Ti2Cl3Br3 (space group Pm) / PBE+D3(BJ) / magnetic moment 0.0 μ_B/atom
LaYAl2O6 (space group R32), Hf substituting for La, 1 in 4 / SCAN / calculated largest energy gap near the Fermi level 5.006 eV / calculated energy separation between the highest filled and lowest empty states 0.000 eV
Pd (space group Fm-3m) / DFT-PBE / V/N 15 Å^3/atom; vs experiment: volume = 14.71 Å³/atom (diffraction)
PtSnS2Se2 (space group Pm) / PBE+D3(BJ) / V/N 21 Å^3/atom
orthorhombic barium hydride, (001) slab, 3.9 Å film / HSEsol / CBM depth below vacuum 1.1 eV
ZnLi2Si3 (space group P3m1), (11-20) slab, 6.1 Å film / optB86b-vdW (remark: doubtful: it includes the strain energy of another functional's geometry) / surface energy 0.9 J m⁻²
TaTiHfN3 (space group P3m1), (11-20) slab, 4.6 Å film / DFT (LDA) / calculated E_gap 0.0 eV
xenotime-type lutetium phosphate, (110) slab, 9.6 Å film / HSE06@PBE / calculated E_gap 6.5 eV; vs experiment: bulk LuPO4 (I41/amd): optical gap = 8.6 eV (host exciton creation energy)
CsCl-type AlSc / DFT (LDA) / density of electronic states g(E) within roughly 0.4 eV on either side of the Fermi level 0.523 states/eV per atom
CaC2 (space group I4/mmm), (001) surface, 6.3 Å film / DFT (r2SCAN) / ionisation energy 6.1 eV
Re3MoS4Te4 (space group R3m), neutral Re self-interstitial, 48-atom cell / SCAN / density of electronic states g(E) within roughly 0.4 eV on either side of the Fermi level 0.199 states/eV per atom
MnBi (manganese bismuth) (space group P63/mmc) / DFT (LDA) (remark: doubtful) / density of electronic states g(E) within roughly 0.2 eV on either side of the Fermi level 0.635 states/eV per atom / average Fermi velocity 4.377 10⁵ m/s / spin polarization P close to the Fermi level -8.52 %
Si3CGe2 (space group P3m1), (11-20) slab, 7.3 Å film / DFT-PBEsol / density of electronic states g(E) within roughly 0.2 eV on either side of the Fermi level 0.230 states/eV per atom
LiNH2O3 (space group P21/c), freestanding sheet, 1 layer / rev-vdW-DF2 / vertical distance between the top and bottom atoms 5.742 Å / cell length a 3.300 Å / unit-cell edge length b 5.928 Å
TaC (tantalum carbide), film, in (001) orientation,, about 11 Å thick, with V for the outermost Ta / DFT-PBEsol / density of electronic states g(E) within roughly 0.2 eV on either side of the Fermi level 0.444 states/eV per atom
AlBa3As3 (space group Cmce), neutral Li interstitial, 28-atom cell / RPBE (remark: doubtful) / cell spin magnetic moment 0.446 μB / largest on-site spin moment 0.006 μB